DFT results

2H-MoS<sub>2</sub> by r²SCAN+rVV10 => bulk modulus B 58 GPa [lab value: bulk modulus 53.4 GPa]
ordered In<sub>0.75</sub>Ga<sub>0.25</sub>Te [I-42m] by G0W0 from r²SCAN => G0W0 band narrowing at the Fermi level (r2SCAN starting point) -18 %, G0W0 occupied bandwidth (r2SCAN starting point) 7.23 eV, Z(E<sub>F</sub>) from r2SCAN-based G0W0 0.773
K2TeSe3 [P21/c] by r²SCAN+rVV10 => phonon thermal conductivity κ<sub>ph</sub> in the direction where it is highest, from the Boltzmann equation with r2SCAN at room temperature 0.83 W/m-K
Pd<sub>3</sub>CaO<sub>4</sub> [Pm-3n] by r2SCAN meta-GGA => theoretical density 7.35 g/cm^3, formation energy with respect to competing phases -104 meV/atom, atomization energy per atom 4.57 eV per atom, DOS at the Fermi level 0.13 per eV per atom
Mo<sub>3</sub>Gd<sub>2</sub>O<sub>12</sub> [C2/c] by r²SCAN+U+rVV10 => theoretical band gap 3.66 eV
NiTa<sub>2</sub>As [P2<sub>1</sub>/m] by r2SCAN meta-GGA => theoretical density 13.59 g/cm^3, formation energy with respect to competing phases 29 meV/atom, atomization energy per atom 6.28 eV per atom, DOS at the Fermi level 0.47 per eV per atom
Sc<sub>3</sub>GeS<sub>2</sub> [Immm] by DFT (PBEsol) => theoretical density 4.15 g/cm^3, formation energy with respect to competing phases 4 meV/atom, DOS at the Fermi level 0.31 per eV per atom
ordered AgGaTe<sub>0.5</sub>Se<sub>1.5</sub> [C2] by HSE06, with r²SCAN's spin-orbit correction => theoretical photodiode band gap 1.30 eV
HgAg<sub>2</sub>GeSe<sub>2</sub>S<sub>2</sub> [C2] by r2SCAN meta-GGA => theoretical band gap 0.37 eV
Ga<sub>3</sub>RhYGe [I4mm] by r2SCAN meta-GGA => r2SCAN square-wire resistivity ρ (w = 8 nm, T = 300 K, any SOC correction included) 37.7 micro-ohm cm, τ<sub>Drude</sub> (300 K, r2SCAN, SOC-corrected where applicable) 9.1 fs, phonon-limited resistivity at 77 K from the Ziman formula (r2SCAN, including any spin-orbit correction) 6.28 micro-ohm cm, plasma frequency (r2SCAN, with any SOC correction) 4.03 eV, phonon-limited TCR at room temperature 0.351 % per K, ratio of worst-direction to best-direction resistivity in r2SCAN, after any SOC correction 3.08
Be<sub>3</sub>Ni<sub>4</sub>Si [R-3m] by r2SCAN meta-GGA => formation energy from the elements -0.48 eV per atom
SrP [P-62m] by an optimally tuned hybrid (PBE-based, with a spin-orbit correction) => theoretical lowest direct band gap minus fundamental band gap from the optimally tuned hybrid 0.76 eV
Mo<sub>2</sub>Mg<sub>4</sub>O<sub>9</sub> [C2/c] by r²SCAN+U => bulk modulus B 156 GPa
AlCdCuTe<sub>3</sub> [C222] by HSE06 hybrid DFT => net magnetization 0.00 μB/atom
Hf3BN2 [Cmcm] by DFT (PBEsol) => modulus of rigidity 157 GPa, Young's modulus E 390 GPa
AlSb by PBEsol, with HSE06's band energies => acoustic-mode share of the resistance to electron transport, to the nearest 5 percent 35 %, electron transport relaxation time τ<sub>e</sub> 71 fs, electron mobility μ<sub>e</sub> along the most favorable axis, from full electron–phonon matrix elements 360 cm²/Vs, absolute value of the Seebeck coefficient S at n = 10¹⁸ cm⁻³ (n-type, same model) 460 uV/K, conduction-band density-of-states mass from the HSE06 band structure 1.34 mₑ, electron mobility weighted by the density-of-states effective mass to the power 3/2 550 cm²/Vs
LaNi3Si2 [Imma] by r2SCAN meta-GGA => volume per atom 14.6 Å³ per atom
orthorhombic HfCaO<sub>3</sub> by HSE06 hybrid DFT => volume per atom 12.7 Å³ per atom
Bi3Mo2AsO12 [P1] by r2SCAN meta-GGA => bulk modulus B 48 GPa
Au<sub>3</sub>Ta [I4/mmm] by r²SCAN, from the optical spectrum => plasma frequency of the conduction electrons 4.38 eV
ν-NdBO<sub>3</sub> by r2SCAN meta-GGA => volume per atom 12.2 Å³ per atom [lab value: volume 12.10 Å³/atom (293 K, diffraction)]
ZnPtSc [Cmcm], (021) surface plane by r2SCAN meta-GGA => surface energy per unit area 1.48 J/m²
russellite WBi<sub>2</sub>O<sub>6</sub> by r²SCANh => net magnetization 0.00 μB/atom
ordered Cd<sub>0.5</sub>Zn<sub>0.5</sub>SnSb<sub>2</sub> [I-4] by r²SCAN+rVV10 => phonon MFP at 50% of cumulative κ<sub>L</sub> at room temperature from the Boltzmann transport equation with r2SCAN 203.5 nm, relative weight of four-phonon processes in the scattering of heat-conducting phonons at room temperature (r2SCAN Boltzmann transport) 18.8 %
AlRbO<sub>2</sub> [Fd-3m] by HSE06 hybrid DFT => theoretical band gap 5.14 eV
TaDyN<sub>2</sub> [Pnma] by r2SCAN meta-GGA (remark: 4f moments left out) => net magnetization 0.00 μB/atom
HfGe<sub>2</sub>O<sub>6</sub> [P4<sub>2</sub>/mnm] by HSE06 hybrid DFT => volume per atom 10.4 Å³ per atom
Nb<sub>2</sub>Se<sub>2</sub>S [P2<sub>1</sub>/m] by DFT (PBEsol) => electrical resistivity of a square nanowire 8 nm wide at room temperature 165.6 micro-ohm cm
GaY<sub>3</sub>Li [Cmcm] by r2SCAN meta-GGA => theoretical density 4.43 g/cm^3, formation energy with respect to competing phases 40 meV/atom, atomization energy per atom 3.64 eV per atom, DOS at the Fermi level 0.72 per eV per atom
ordered Hg<sub>0.5</sub>Cd<sub>0.25</sub>Zn<sub>0.25</sub>S [I-42m] by HISS => band gap calculated with HISS 1.80 eV, theoretical HISS minimum direct gap minus fundamental gap 0.00 eV
Bi<sub>3</sub>Se<sub>2</sub>S<sub>2</sub> [C2/m] by r2SCAN meta-GGA => √⟨v_F²⟩ 5.17 10⁵ m/s, plasma frequency for light polarized along a 2.04 eV, ħω_p,b 4.35 eV, Drude plasma frequency for E ∥ c 1.61 eV
YScAl2C2O2 [R-3m] by HSE06 hybrid DFT => theoretical E<sub>g</sub>^dir 2.67 eV, bandgap calculated with spin–orbit coupling (SOC) 1.41 eV